First-principles data

## PbSi5Ge6 (P3m1), -1% strain applied along the [0001] axis
PBE results
atomic volume: 23.5 A^3/atom

## intermetallic Sr2Ga3Al5 (P2), at 4 GPa
PBE+D3(BJ) results
atomic volume: 19.9 A^3/atom

## TiO2 (P3221), -1.6% biaxial strain in the (0001) plane
LAK results
atomic volume: 19.9 A^3/atom
expt.: unstrained TiO2 (P42/mnm): volume 10.40 Å³/atom (diffraction)

## intermetallic Fe2CoNi (Pmm2)
PET-OMat-S (machine-learned potential) results
atomic volume: 11.4 A^3/atom

## In2GaAlS5O (Cm), -2.4% strain applied along the [010] axis
PBEsol results
atomic volume: 18.7 A^3/atom

## hafnium titanium niobium silicide HfTi2NbSi8 (Amm2), +4.5% isotropic strain within the (001) plane
SevenNet-l3i5 (machine-learned potential) results
atomic volume: 15.7 A^3/atom

## Al5B2P7 (Imm2)
PET-OMat-S+D3(BJ) (machine-learned potential) results
atomic volume: 17.4 A^3/atom

## intermetallic IrCo3 (Cmmm), -3% isotropic strain within the (001) plane
SevenNet-l3i5 (machine-learned potential) results
atomic volume: 11.2 A^3/atom

## potassium lanthanum titanium oxide KLaTi2O6 (Amm2)
MACE-MPA-0 (machine-learned potential) results
atomic volume: 12.3 A^3/atom

## wurtzite InP (P63mc)
PBE+D3(BJ) results
atomic volume: 26.0 A^3/atom
expt.: InP (F-43m): volume 25.41 Å³/atom (diffraction)

## VW3MoC4N (Cm), +0.75% strain applied along the [100] axis
MACE-MPA-0 (machine-learned potential) results
atomic volume: 10.1 A^3/atom

## lithium niobium oxide LiNbO3 (P4mm)
PBEsol results
atomic volume: 12.4 A^3/atom
expt.: LiNbO3 (R3c): volume 10.62 Å³/atom (293 K, diffraction)

## Mn2Pd3Ag3 (I4mm)
PBE results
atomic volume: 16.1 A^3/atom

## hafnium zirconium rhenium silicide HfZrRe2Si2 (Amm2)
optB86b-vdW results
atomic volume: 15.9 A^3/atom

## Al4P2AsSb (Pmm2), at 1.5 GPa
PBE results
atomic volume: 23.1 A^3/atom

## Cd3ZnS2Se2 (Cmm2)
r2SCAN results
atomic volume: 25.4 A^3/atom

## intermetallic HfTi2Ni3Sn3 (Imm2)
SevenNet-0+D3(BJ) (machine-learned potential) results
atomic volume: 17.5 A^3/atom

## B2 IrAl (Pm-3m), at 8 GPa
vdW-DF-C09 results
atomic volume: 13.1 A^3/atom

## Hg2SSe (Cm), +0.8% isotropic strain within the (010) plane
Stillinger-Weber (force field) results
atomic volume: 26.8 A^3/atom

## ZnAl2SiO6 (P-3m1)
MACE-MPA-0+D3(BJ) (machine-learned potential) results
atomic volume: 10.2 A^3/atom

## Pd2Co2GeSi3 (Pm)
PET-OMat-S (machine-learned potential) results
atomic volume: 13.8 A^3/atom

## orthorhombic Ti3Sn, +2% strain applied along the [010] axis
LDA results
atomic volume: 17.1 A^3/atom

## MoReS3Se (P3m1), -2% isotropic strain within the (0001) plane
PBE+D3(BJ) results
atomic volume: 17.1 A^3/atom

## WMo3S4Te4 (P3m1)
rVV10 results
atomic volume: 22.2 A^3/atom

## TaAl (P-6m2)
PBE results
atomic volume: 17.3 A^3/atom

## intermetallic Cd7Al (P4/mmm)
r2SCAN results
atomic volume: 21.3 A^3/atom

## intermetallic AuAg7InSn (Pm)
r2SCAN results
atomic volume: 18.9 A^3/atom

## intermetallic Sc3HfRu8 (R3m)
PET-OMat-S (machine-learned potential) results
atomic volume: 16.4 A^3/atom

## orthorhombic TiNiSi (Pnma), -1.5% uniaxial strain along [010]
PBE results
atomic volume: 13.1 A^3/atom
expt.: unstrained TiNiSi (Pnma): volume 13.19 Å³/atom (diffraction)

## Ga4PAs3 (R3m), -0.5% isotropic strain within the (0001) plane
GFN1-xTB (tight binding) results
atomic volume: 23.4 A^3/atom

## indium gallium nitride InGaN2 (P63mc), at 2 GPa
GFN1-xTB (tight binding) results
atomic volume: 13.7 A^3/atom

## AuSn8Sb (C222), at 2 GPa
PBE results
atomic volume: 27.2 A^3/atom